Within PBE+U, HgFeGe$_{2}$O$_{6}$ in C222 is found to have a net magnetic moment μ of 0.00 μ_B/atom.
Na4FeO3 in Cc (+2% uniaxial strain along [001], other dimensions held) was studied in PBEsol, where its net magnetic moment μ equals 0.50 μ_B/atom.
Within PBE, ordered Ta$_{0.75}$Nb$_{0.25}$Co$_{2}$ in R3m (ferromagnetic (11-20) sheets with alternating magnetization) is found to have a net magnetic moment μ of 0.00 μ_B/atom.
HfCrN$_{2}$ in P4/mmm was studied in LAK, where its net magnetic moment μ equals 0.76 μ_B/atom.
Within LDA, V$_{3}$Mn$_{3}$Sn$_{2}$ in Amm2 (+1.6% biaxial strain in (001), no Poisson relaxation) (remark: doubtful) is found to have a net magnetic moment μ of 0.44 μ_B/atom.
Within PBE, VO$_{2}$(B) (shear strain of +5.4% between the [010] and [001] directions) is found to have a net magnetic moment μ of 0.33 μ_B/atom.
ordered W$_{0.5}$Mo$_{0.5}$Co$_{3}$ in P-6m2 (shear strain of +1.8% between the [1-100] and [0001] directions) was studied in PBEsol, where its net magnetic moment μ equals 0.19 μ_B/atom.
Within PBE, YFe$_{3}$ in R-3m (+1.6% biaxial strain in (0001), no Poisson relaxation) is found to have a net magnetic moment μ of 1.47 μ_B/atom. Experiment gives unstrained YFe3 (R-3m) a net moment of 1.22 μB/atom (at a low temperature).
Mn2STe in Pm (+1.5% uniaxial strain along [100]) was studied in PBEsol, where its net magnetic moment μ equals 0.00 μ_B/atom.
Within PBE, V$_{2}$WTiO$_{8}$ in Pm is found to have a net magnetic moment μ of 0.27 μ_B/atom.
Within PBE, Ti$_{2}$VSnSe$_{8}$ in P-3m1 (biaxially strained by -2.4% in the (0001) plane) is found to have a net magnetic moment μ of 0.09 μ_B/atom.
SrCaFe$_{2}$O$_{6}$ in P4/mmm was studied in PBE, where its net magnetic moment μ equals 0.69 μ_B/atom.
Within LDA, HfZrVTe$_{6}$ in P3m1 (ε_[1-100] = +3%, uniaxial) is found to have a net magnetic moment μ of 0.13 μ_B/atom.
Within PBE, La$_{2}$RuCuSb$_{4}$ in P-4m2 (biaxially strained by +1% in the (100) plane) is found to have a net magnetic moment μ of 0.04 μ_B/atom.
NiIn$_{2}$O$_{4}$ in I4/mmm was studied in HSE06, where its net magnetic moment μ equals 0.26 μ_B/atom.
Within r2SCAN, SrFe$_{4}$O$_{7}$ in C2/c is found to have a net magnetic moment μ of 0.00 μ_B/atom.